DFT-PBEsol run on BaPt2Zn2 (I4/mmm, tetragonal), at 3 GPa (remark: without LO-TO splitting) finished: top optical phonon = 184 cm-1
PET-OMAD-S (machine-learned potential) run on FeSi-type cobalt monosilicide (remark: without LO-TO splitting) finished: top optical phonon = 434 cm-1; vs measured: highest zone-centre phonon 420 cm⁻¹ (single crystal, infrared reflectivity)
DFT-r2SCAN run on SrCaAg4S4 (C2/m, monoclinic) (remark: without LO-TO splitting) finished: top optical phonon = 270 cm-1
PET-OMAD-S (machine-learned potential) run on MgCdZn4Te6 (P3m1) (remark: without LO-TO splitting) finished: top optical phonon = 282 cm-1
HISS run on IrCoCuAl (F-43m, cubic) (remark: without LO-TO splitting) finished: top optical phonon = 315 cm-1
SevenNet-0 (machine-learned potential) run on CdSnSe2 (P4/mmm, tetragonal), on the lattice of CdPbSe2 (remark: without LO-TO splitting) finished: top optical phonon = 83 cm-1
DFT-HSE06 run on zinc telluride (ZnTe) (P63mc, hexagonal), at 2 GPa (remark: without LO-TO splitting) finished: top optical phonon = 210 cm-1; vs measured: ZnTe (zinc blende, F-43m) at ambient pressure: highest zone-centre phonon 177 cm⁻¹ (single crystal, 300 K, off-resonance Raman)
DFT-PBEsol run on PbMg2ZnSe4 (Pm, monoclinic), on the lattice of PbCd2ZnSe4 (remark: without LO-TO splitting) finished: top optical phonon = 272 cm-1
DFT-r2SCAN run on Al2PBi (I-42d, tetragonal) (remark: without LO-TO splitting) finished: top optical phonon = 415 cm-1
r2SCAN+D3(BJ) run on CaClI (C2/m, monoclinic), -1.5% uniaxial strain along [001] (remark: without LO-TO splitting) finished: top optical phonon = 247 cm-1
r2SCAN+D3(BJ)-ATM run on MgHfSiO5 (Cc, monoclinic) (remark: without LO-TO splitting) finished: top optical phonon = 1002 cm-1
DFT-PBEsol run on Fe2As2O7 (C2/m, monoclinic), on the lattice of Fe2P2O7 (remark: without LO-TO splitting) finished: top optical phonon = 901 cm-1
PET-OMAD-S (machine-learned potential) run on NbTiRuC (P-6m2, hexagonal) (remark: without LO-TO splitting) finished: top optical phonon = 636 cm-1
DFT-r2SCAN run on YRu2P2 (I4/mmm) (remark: without LO-TO splitting) finished: top optical phonon = 415 cm-1
DFT-r2SCAN run on SrPt3In2 (P6/mmm), on the lattice of SrPt3Al2 (remark: without LO-TO splitting) finished: top optical phonon = 314 cm-1
DFT-r2SCAN run on Au2ZnGeTe4 (I-42m) (remark: without LO-TO splitting) finished: top optical phonon = 209 cm-1
DFT-PBEsol run on VRu2Zn (Fm-3m, cubic), at 10 GPa (remark: without LO-TO splitting) finished: top optical phonon = 255 cm-1
PET-OMAD-S (machine-learned potential) run on TaNbCu3Al3 (P4mm) (remark: without LO-TO splitting) finished: top optical phonon = 344 cm-1
DFT-PBEsol run on Mg3Hg2O5 (R-3m, rhombohedral) (remark: without LO-TO splitting) finished: top optical phonon = 547 cm-1
PET-MAD-S 1.6 (machine-learned potential) run on Ti6PdIn (Pm-3) (remark: without LO-TO splitting) finished: top optical phonon = 275 cm-1
CHGNet 0.3.0 (machine-learned potential) run on Ba2Sc2O5 (P4/mmm, tetragonal), at 3 GPa (remark: without LO-TO splitting) finished: top optical phonon = 673 cm-1
DFT-r2SCAN run on WPd3 (I4/mmm, tetragonal) (remark: without LO-TO splitting) finished: top optical phonon = 227 cm-1
MACE-MPA-0+D3(BJ) (machine-learned potential) run on MgNbVO2F8 (Cm, monoclinic) (remark: doubtful: it relaxed to a cell whose proportions differ from the given one's by over 8%; without LO-TO splitting) finished: top optical phonon = 1062 cm-1
DFT-r2SCAN run on full-Heusler Co2FeAl, -2% biaxial strain in the (001) plane (remark: without LO-TO splitting) finished: top optical phonon = 376 cm-1
SevenNet-l3i5 (machine-learned potential) run on CoNiAgIr (Pmm2, orthorhombic) (remark: without LO-TO splitting) finished: top optical phonon = 264 cm-1
PET-OMat-S+D3(BJ) (machine-learned potential) run on Cd3Ga3Te2SeI3 (P31m, trigonal) (remark: without LO-TO splitting) finished: top optical phonon = 252 cm-1
DFT-r2SCAN run on full-Heusler TiFe2Sn, +3.6% shear strain between [001] and [110] (remark: without LO-TO splitting) finished: top optical phonon = 285 cm-1
DFT-PBEsol run on Ru4Al3Ge (P4/mmm, tetragonal), on the lattice of Fe4Al3Ge (remark: without LO-TO splitting) finished: top optical phonon = 438 cm-1
DFT-PBEsol run on LiAg3I4 (I-42m), +3% biaxial strain in the (001) plane (remark: without LO-TO splitting) finished: top optical phonon = 270 cm-1
HISS run on Cs2PtCl2Br2 (Pmm2) (remark: without LO-TO splitting) finished: top optical phonon = 317 cm-1
DFT-r2SCAN run on Ba4Zr3O10 (I4/mmm, tetragonal) (remark: without LO-TO splitting) finished: top optical phonon = 697 cm-1
DFT-PBEsol run on ZrAg3 (P63/mmc) (remark: without LO-TO splitting) finished: top optical phonon = 184 cm-1